Computed values

At the r2SCAN level, the (101) surface of TiPtSi [Pnma] shows a work function of 4.1 eV. According to DD-r2SCANH with spin-orbit coupling, Bi₄O₇ [P1̄, triclinic] has a theoretical band gap of 2.7 eV. When it is measured, the band gap is 1.82 eV (powder, UV-vis diffuse reflectance). At the QSGW level, ordered Mg₀.₇₅Zn₀.₂₅Te [P4̄3m, cubic] shows a theoretical band gap of 3.9 eV. At the r2SCANh level, Ag8Cu8Hg7MnGe8S32 [I-4] shows an energy of formation of -0.4 eV/atom.